{"compound": "GeBi₂Se₂Te₂", "space_group": "No. 119", "method": "PET-OMat-S (machine-learned potential)", "remark": "without LO-TO splitting", "top optical phonon [cm⁻¹]": 140}
{"compound": "zinc-blende mercury(II) selenide", "space_group": "No. 216", "system": "+2.4% biaxial strain parallel to (001)", "method": "DFT (LDA)", "remark": "doubtful: differences from other cells or methods may come from unequal k-meshes, smearings or other settings; without LO-TO splitting", "top optical phonon [cm⁻¹]": 137, "lab value": "unstrained HgSe (F-43m): highest zone-centre phonon = 133 cm⁻¹ (90 K, Raman scattering)"}
{"compound": "Zr2N2ClBr", "space_group": "Pmm2", "system": "-0.8% biaxial strain in the (001) plane", "method": "PBE+D3(BJ)", "remark": "without LO-TO splitting", "top optical phonon [cm⁻¹]": 664}
{"compound": "CdBe4S3Se2", "space_group": "R3m", "method": "DFT-PBEsol", "remark": "without LO-TO splitting", "top optical phonon [cm⁻¹]": 636}
{"compound": "ZrHfGe₂O₈", "space_group": "No. 6", "method": "SevenNet-0 (machine-learned potential)", "remark": "without LO-TO splitting", "top optical phonon [cm⁻¹]": 851}
{"compound": "Cd₂SeS", "space_group": "No. 115", "system": "+0.75% biaxial strain parallel to (001)", "method": "Stillinger-Weber (force field)", "remark": "without LO-TO splitting", "top optical phonon [cm⁻¹]": 367}
{"compound": "Al2SeS", "system": "sheet, +1% biaxial strain in its plane", "method": "DFT-PBEsol", "remark": "without LO-TO splitting", "top optical phonon [cm⁻¹]": 469}
{"compound": "scandium orthotantalate", "space_group": "No. 119", "method": "SevenNet-l3i5 (machine-learned potential)", "remark": "without LO-TO splitting", "top optical phonon [cm⁻¹]": 658}